## monoclinic wolframite scandium orthoniobate
rMS-RPBEl results
computed max. energy gap near EF: 3.801 eV
computed energy of the lowest unoccupied state relative to the highest occupied state: 3.801 eV
experimental value: optical gap = 4.8 eV (from a fit with excitons, not a Tauc plot, at room temperature, by diffuse reflectance, on a powder)

## K2GeCl6 in I4/m
r²SCANh results
remark: doubtful
computed max. energy gap near EF: 3.194 eV

## Tl₅Te₂Br in I4/mcm, no. 140
evGW0@r²SCAN results
computed max. energy gap near EF: 0.530 eV
computed energy of the lowest unoccupied state relative to the highest occupied state: 0.530 eV

## SnCdNaKS₄ in I4̄, no. 82
HSEsol results
computed max. energy gap near EF: 3.010 eV
computed energy of the lowest unoccupied state relative to the highest occupied state: 3.010 eV